Computed values

| Compound | Symmetry | Case | Theory | Remark | Result | experimental value |
|---|---|---|---|---|---|---|
| PtPd6Ag | No. 225 | - | WC | - | density of electronic states g(E) within roughly 0.2 eV on either side of the Fermi level 1.504 states/eV per atom | - |
| cadmium oxide | No. 225 | -2.4% strain along [001], no Poisson relaxation | HSE06 | - | frequency of the lowest Γ-point optical mode (negative values denote imaginary frequencies) 245.1 1/cm | - |
| In4S3 | No. 166 | - | PET-MAD-S 1.6 (machine-learned potential) | - | formation energy per atom -0.5 eV/atom | - |
| Cr3Si-type V3As | - | - | LDA | - | theoretical band-gap energy 0.0 eV | band gap 0 eV (A15, a metal, no gap) |
| CdZn2S3 | No. 157 | - | PBEsol | - | formation energy per atom -0.8 eV/atom | - |
| W2TiMoSe8 | No. 25 | - | r²SCAN+rVV10 | - | frequency of the lowest Γ-point optical mode (negative values denote imaginary frequencies) 22.08 1/cm | - |
| Mg4VSbAs6 | Cm | - | r²SCAN | - | mean distance d_avg of the 4 nearest atoms from the Sb site 2.584 Å | - |
| BeCdZn2S4 | No. 8 | - | PBEsol | - | frequency of the lowest Γ-point optical mode (negative values denote imaginary frequencies) 57.23 1/cm; average high-frequency dielectric constant 6.007; long-wavelength refractive index n_∞ averaged over polarisation directions 2.451 | - |
| CaCo2O6 | No. 162 | ε_[11-20] = +2.25%, uniaxial | HSE06 | doubtful: the cells may be in different spin or electronic states, so their differences needn't come from the stated change | theoretical band-gap energy 0.8 eV | - |
| Cu2HgTe2 | No. 59 | - | PET-OMat-S (machine-learned potential) | - | formation energy per atom 0.0 eV/atom | - |
| Fe3Ge | No. 225 | - | r²SCAN+rVV10 | - | theoretical band-gap energy 0.0 eV | - |
| BaHfV2O8 | P-3m1 | - | r²SCAN | - | theoretical band-gap energy 3.5 eV | - |
| MoOBr2I2 | No. 12 | -0.75% (001) biaxial strain | MS-PBEl | - | density of electronic states g(E) within roughly 0.2 eV on either side of the Fermi level 0.319 states/eV per atom | - |
| lithium tetrafluoroaluminate | No. 65 | - | TASK | - | theoretical direct band gap 11.56 eV | - |
| wurtzite zinc sulfide | No. 186 | -1% (10-10) biaxial strain | PBEsol | without LO-TO splitting | highest-frequency Γ mode without LO–TO splitting 344 1/cm | unstrained ZnS (F-43m): highest zone-centre phonon 277 cm⁻¹ (Raman scattering at room temperature) |
| Ra2ZnSO6 | No. 225 | - | HSE06 | doubtful | theoretical direct band gap 1.166 eV | - |
| GaSiO3 | No. 162 | applied [0001]–[11-20] shear of +1.5% | r²SCAN | - | frequency of the lowest Γ-point optical mode (negative values denote imaginary frequencies) 189.5 1/cm; average high-frequency dielectric constant 3.304; long-wavelength refractive index n_∞ averaged over polarisation directions 1.818 | - |
| LuTaGe4 | Amm2 | - | PBEsol | doubtful: it relaxed to a cell whose proportions differ from the given one's by over 8%; without LO-TO splitting | highest-frequency Γ mode without LO–TO splitting 238 1/cm | - |
| MgHgSe2 | R3m | - | GAM | - | formation energy per atom -0.4 eV/atom | - |
| RuCoNiAl3 | No. 99 | +2% (110) biaxial strain | HSE06 | without LO-TO splitting | highest-frequency Γ mode without LO–TO splitting 391 1/cm | - |
| Pb2In2O5 | No. 123 | - | PBEsol | doubtful: two programs disagree under PBEsol | hole conductivity effective mass (directional harmonic mean) 0.821 m₀ | - |
| zincblende magnesium selenide | - | - | PBEsol on HSE06 bands + spin-orbit coupling | - | electron mobility (directional average, 300 K) 313.4 cm2/V·s | - |
| SnSiO4 | No. 65 | -4.5% biaxial (001) strain at constant perpendicular cell length | LDA | - | theoretical direct band gap 3.268 eV | - |
| CH2N4 | P1 | - | rVV10 | - | unit-cell edge length c 4.935 Å; ρ 1.621 g/cm3; ⟨d_NN⟩ 1.175 Å | a = 3.725, b = 4.773, c = 4.936 Å (293 K, X-ray diffraction, on the paper's own axes) |